Calculated properties

At the rev-vdW-DF2 level, cubic ZrZn3 in Pm-3m shows a computed E_g of 0.0 eV.
At the DFT (r2SCAN) level, cubic YAlF6 in Fm-3m (biaxial ε_∥ = +1.5%, (001) plane) shows a crystal density of 2.958 g/cm3, a mean NN distance of 1.860 angstrom, a min. Al–1NN distance of 1.798 angstrom, a first-shell Al bond distance (max.) of 1.830 angstrom and a lattice strain Δd/d_0 of the (001) planes of -0.272 %.
At the hybrid DFT (HSE06) level, In3Al2Sb5 in R3m shows a computed E_g of 0.9 eV.
According to DFT (r2SCAN), Ru6Zn2Si3Ge in I4mm has a computed E_g of 0.0 eV.
At the HSEsol level, orthorhombic BaSr2S3 in Immm shows a lowest Γ-point phonon frequency excluding acoustic modes (imaginary reported as negative) of 87.88 cm-1.
According to hybrid DFT (HSE06), trigonal CdZn3S3Te in P3m1 (+1.5% [1-100] uniaxial strain, lateral dimensions fixed) has a computed E_g^dir of 1.096 eV, a strain energy of 1.547 meV per atom and a stress along the uniaxial loading direction (positive for tension) of 1.391 GPa.
According to PET-OMAD-S (machine-learned potential), cubic Mg4SSe3 in Pm-3m has a V/N of 20 A^3/atom.
In the lab, BaSe (Fm-3m) shows a volume of 35.94 Å³/atom (diffraction). According to AM05, rock-salt BaSe in Fm-3m has a V/N of 36 A^3/atom.
At the DFT (r2SCAN) level, monoclinic CrAs2 in C2/m (uniaxial strain ε = +4.5% along [001]) shows a V/N of 16 A^3/atom.
At the PET-OMAD-S (machine-learned potential) level, trigonal ZnGeSb in P-3m1 (remark: without LO-TO splitting) shows a highest optical phonon frequency at Γ of 234 cm-1.
According to PBEsol on HSE06 bands+SOC, rhombohedral RbTlTe in R3m has a direction-averaged μ_e at 300 K of 40.35 cm2/V·s, an electron mobility perpendicular to the c axis at 300 K of 40.01 cm2/V·s, a mobility of electrons parallel to the c axis at T = 300 K of 41.03 cm2/V·s, a hole mobility at 300 K averaged over x, y and z of 19.45 cm2/V·s, a hole mobility within the (001) plane at 300 K of 17.69 cm2/V·s and a mobility of holes in the c direction at 300 K of 22.97 cm2/V·s.
At the hybrid DFT (HSE06) level, orthorhombic Rb2V2BrCl5 in Amm2 (remark: not the ground state; doubtful: the run may have ended in a false, metastable or unconverged electronic or spin state) shows a computed E_g of 0.0 eV.
When unstrained GaAs (phase not stated) is measured, the band gap is 1.42 eV (crystalline material). According to HISS, wurtzite GaAs (+4.5% shear deformation between [0001] and [11-20]) has a computed E_g of 1.7 eV.
According to DFT (PBEsol), hexagonal BaF2 in P-62m has a lowest Γ-point phonon frequency excluding acoustic modes (imaginary reported as negative) of 42.69 cm-1.
At the HISS level, Bi4AsPSe3S in Cm (remark: doubtful) shows a m_e* of 0.21 m₀.
At the hybrid DFT (HSE06) level, rhombohedral MgSrNF in R3m shows an E_f of -1.7 eV atom⁻¹.